Computed values

compound & symmetry & case & expt. & functional & remark & result \\
\hline
MgBeSe2 & Cm & - & - & r2SCAN & - & V/N 21.4 Å3/atom \\
Ir-Pt-Al compound Ir$_{4}$PtAl$_{5}$ & No. 123 & - & - & PET-MAD-S 1.6 (machine-learned potential) & doubtful: it relaxed to a cell whose proportions differ from the given one's by over 8% & formation enthalpy -1.03 eV atom⁻¹ \\
Zr-Pd-Ga compound Zr$_{2}$PdGa & No. 123 & - & - & r2SCAN & - & formation enthalpy -0.61 eV atom⁻¹ \\
YCoC$_{2}$ (yttrium cobalt carbide) & No. 38 & - & - & LDA & - & formation enthalpy -0.45 eV atom⁻¹ \\
wurtzite MgTe & - & - & - & r2SCAN & - & softest optical mode frequency at q = 0 (negative if unstable) 41.85 cm⁻¹; isotropic average of the lattice thermal conductivity tensor at 300 K 16.18 W/(m·K); lattice thermal conductivity perpendicular to the c axis at 300 K 15.19 W/(m·K); κ$_{L}$,c(300 K) 18.15 W/(m·K); average lattice thermal conductivity of the isotopically pure crystal at 300 K 17.10 W/(m·K) \\
Y-Zr-Sc-Sn compound Y$_{2}$ZrScSn$_{4}$ & No. 8 & - & - & r2SCAN+SOC & - & density of electronic states g(E) within roughly 0.4 eV on either side of the Fermi level 0.465 states/eV per atom; mixing energy relative to YScSn$_{2}$ and YZrSn$_{2}$ in the Amm2 structure -3.154 meV/atom \\
AgCoPd2As2 & P-4m2 & on the lattice of RhCoPd2As2 & - & TM & - & density of electronic states g(E) within roughly 0.2 eV on either side of the Fermi level 0.620 states/eV per atom; spin polarisation of the electronic states near the Fermi level 13.98 %; maximum local spin moment 0.957 Bohr magnetons \\
BeCd2Te3 & P3m1 & -1.2% biaxial strain in the (0001) plane & - & PBEsol & without LO-TO splitting & ω$_{max}$(Γ) 473 cm⁻¹ \\
CN$_{2}$Zn & No. 119 & - & - & PET-OMat-S (machine-learned potential) & - & formation enthalpy -0.15 eV atom⁻¹ \\
Co-Ni-Mn compound Co$_{3}$NiMn$_{4}$ & No. 229 & - & - & PBEsol+SOC & - & density of electronic states g(E) within roughly 0.2 eV on either side of the Fermi level 0.803 states/eV per atom; maximum local spin moment 3.041 Bohr magnetons; largest absolute orbital contribution to an atom's magnetic moment 0.048 Bohr magnetons \\
CsZnInBr4Cl2 & C2 & - & - & HSE06 & - & mean bond length at the Cl site for 2-fold coordination 2.513 angstrom; mean bond length at the Br site for 2-fold coordination 2.663 angstrom \\
ordered Sn$_{0.875}$Si$_{0.125}$ & No. 121 & - & - & PET-OMAD-S (machine-learned potential) & - & softest optical mode frequency at q = 0 (negative if unstable) -63.61 cm⁻¹ \\
B$_{2}$BeC$_{2}$ & No. 58 & - & - & PET-OMAD-S (machine-learned potential) & - & formation enthalpy 0.00 eV atom⁻¹ \\
Ba$_{2}$GeO$_{4}$ & No. 139 & at the lattice parameters of Ba$_{2}$SnO$_{4}$ & - & GW (G0W0@PBEsol) & - & computed smallest direct gap 3.900 eV \\
CuP$_{2}$SbTi$_{2}$ & No. 25 & - & - & PBEsol+DMFT & - & largest long-lived d-shell local moment in the paramagnetic state 0.218 Bohr magnetons; maximum equal-time d-shell moment 1.642 Bohr magnetons; ratio of the quasiparticle effective mass to the band mass 1.157 \\
Hf-Nb-Mo compound HfNb$_{2}$Mo$_{3}$ & No. 65 & - & - & HSE06 & without LO-TO splitting & ω$_{max}$(Γ) 232 cm⁻¹ \\
Zr$_{3}$NbV$_{4}$Ge$_{4}$ (zirconium niobium vanadium germanide) & No. 107 & - & - & PET-MAD-S 1.6 (machine-learned potential) & - & bulk elastic modulus 144 GPa \\
Sr$_{3}$MoO$_{6}$ (strontium molybdenum oxide) & No. 12 & at the lattice parameters of Ba$_{3}$MoO$_{6}$ & - & r2SCAN+rVV10 & - & computed smallest direct gap 2.616 eV \\
TaMo8 & I4/mmm & - & - & HSE06 & - & density of electronic states g(E) within roughly 0.2 eV on either side of the Fermi level 0.392 states/eV per atom; isotropic shear modulus μ (Hill approximation) 134.8 GPa; E$_{VRH}$ 348.2 GPa; C11 513.1 GPa; C12 158.9 GPa; C13 162.3 GPa \\
Be2CdHgSe4 & I-4 & - & - & HSE06 & - & D$_{calc}$ 6.053 g cm⁻³; nearest-neighbor distance averaged over all atoms 2.349 angstrom; lattice parameter a 5.723 angstrom; unit-cell parameter c 10.84 angstrom; mean Se-site bond distance (CN = 2) 2.248 angstrom \\
Hf$_{2}$Pt$_{2}$Se$_{7}$Te & No. 156 & - & - & r2SCAN & doubtful: it includes the strain energy of another functional's geometry & formation enthalpy -0.99 eV atom⁻¹ \\
Sc2HfO5 & C2/c & - & - & r2SCAN & - & formation enthalpy -3.80 eV atom⁻¹ \\
GaAl$_{2}$Sb$_{3}$ (gallium aluminum antimonide) & No. 119 & pressure: 1.5 GPa & - & r2SCAN & - & V/N 28.6 Å3/atom \\
calcium ferrite-type In$_{2}$O$_{4}$Sr & - & - & volume 13.10 Å³/atom (diffraction) & r2SCAN+D3(BJ)-ATM & - & V/N 13.2 Å3/atom \\